Calculated properties

K3Nb2AsSe11 (Cc) / RPBE (remark: it relaxed far from the starting structure) / V/N 34 A^3/atom [experimental value: volume = 27.76 Å³/atom (diffraction)]
KYbSiS4 (P2_1) / PBE / V/N 26 A^3/atom [experimental value: volume = 24.10 Å³/atom (298 K, diffraction)]
GaMo4S8 (F-43m) / optB86b-vdW / V/N 18 A^3/atom [experimental value: volume = 17.77 Å³/atom (diffraction)]
PbO (P4/nmm) / revPBE+D3 / V/N 20 A^3/atom [experimental value: volume = 19.88 Å³/atom (300 K, diffraction)]
iridium trisilicide (IrSi3) (P6_3mc) / r²SCAN / V/N 15 A^3/atom [experimental value: volume = 13.57 Å³/atom (diffraction)]
zincblende cadmium telluride (F-43m) / vdW-DF3-opt2 / V/N 35 A^3/atom [experimental value: volume = 34.01 Å³/atom (diffraction)]
ilmenite cobalt(II) titanate / rVV10 / V/N 10 A^3/atom [experimental value: volume = 10.31 Å³/atom (diffraction)]
KAl3(SO4)2(OH)6 (R-3m) / AM05 / V/N 10 A^3/atom [experimental value: volume = 9.42 Å³/atom (diffraction)]
RbTi2(PO4)3 (R-3c) / RPBE / V/N 14 A^3/atom [experimental value: volume = 12.97 Å³/atom (295 K, diffraction)]
Sb5O7I (P2_1/c) / vdW-DF2 / V/N 22 A^3/atom [experimental value: volume = 19.20 Å³/atom (diffraction)]
1:2 ordered perovskite barium magnesium tantalate / AM05 / V/N 14 A^3/atom [experimental value: volume = 13.65 Å³/atom (diffraction)]
B3 beryllium telluride / r2SCAN0 / V/N 22 A^3/atom
bcc Fe (Im-3m) / r²SCAN / V/N 12 A^3/atom [experimental value: volume = 11.70 Å³/atom (8 K, diffraction)]
Ba2ZnV2O8 (P21/c) / PBE+D3 / V/N 15 A^3/atom [experimental value: volume = 15.12 Å³/atom (diffraction)]
α-TeO2 (P41212) / r2SCANh / V/N 15 A^3/atom [experimental value: volume = 14.66 Å³/atom (diffraction)]
trirutile cobalt antimonate / r2SCAN+rVV10 / V/N 11 A^3/atom [experimental value: volume = 11.14 Å³/atom (diffraction)]